Simulation summary

orthorhombic lanthanum tantalate, biaxially strained by -3.6% in the (010) plane, cell otherwise fixed by PBEsol => calculated smallest direct gap 3.467 eV
SnPtO4 [Cmmm] by r2SCAN0 (remark: doubtful) => calculated smallest direct gap 2.471 eV
Sn3S2Se4 [Cm] by DD-r2SCANH => calculated band gap 1.64 eV
SrCu4In [F-43m] by PBEsol => density of states within about 0.2 eV of the Fermi level 0.455 states/eV per atom, shear modulus (Hill average) 35.26 GPa, Young's modulus (Hill average) 93.56 GPa, elastic constant C11 124.7 GPa, elastic constant C12 72.52 GPa, elastic constant C44 43.13 GPa
CuBaF3 [Pm-3m] by PET-MAD-S 1.6 (machine-learned potential) => lowest optical phonon at the zone centre (negative if imaginary) -58.57 cm⁻¹
GaAl2PSb2 [P3m1], +3.6% biaxial strain in the (0001) plane by PET-OMAD-S (machine-learned potential) => volume 27.4 Å³/atom
stannite Cu2ZnGeSe4 [I-42m], +2% biaxial strain in the (001) plane by SOGGA (remark: without LO-TO splitting) => highest zone-center phonon frequency 257 cm-1
BeH2 [I-42d], -3.6% uniaxial strain along [100], other dimensions held by QSGW => calculated band gap 8.06 eV
Al3BN4 [P-43m], biaxially strained by +1% in the (110) plane, cell otherwise fixed by r²SCAN => static dielectric constant 10.0
WZn [P2_1/m] by PBEsol => electron-phonon coupling constant λ 0.250, electrons' mean free path at 300 K 11.41 nm
Al4PAs3 [Pmm2], uniaxial [001] strain of -3% by GFN1-xTB (tight binding) => volume 21.4 Å³/atom
beta-GaSe [P63/mmc], +1% biaxial strain in the (10-10) plane by rVV10 => lowest optical phonon at the zone centre (negative if imaginary) 14.97 cm⁻¹
CsKAg2O4 [C2] by LDA (remark: doubtful: it relaxed to a cell whose proportions differ from the given one's by over 8%) => transverse speed of sound in a polycrystal 1.631 km/s, elastic Debye temperature 197.8 K
ScAl2Si [I4/mmm] by r²SCAN => density of states within about 0.2 eV of the Fermi level 0.280 states/eV per atom, mean Fermi velocity 7.947 10⁵ m/s, Drude plasma energy (mean over directions) 5.707 eV, Drude plasma energy (in the basal plane) 5.769 eV, Drude plasma energy (along c) 5.581 eV, resistivity times mean free path, ρλ (mean over directions) 13.84 10⁻¹⁶ Ω m²
fluorite-type cobalt disilicide, (111) biaxial strain, ε = +1% by GFN1-xTB (tight binding) => volume 13.8 Å³/atom; vs expt.: unstrained CoSi2 (Fm-3m): volume 12.87 Å³/atom (diffraction)
Hf2Sn2PtS10 [P-3m1] by r2SCAN+rVV10 => lowest optical phonon at the zone centre (negative if imaginary) 14.88 cm⁻¹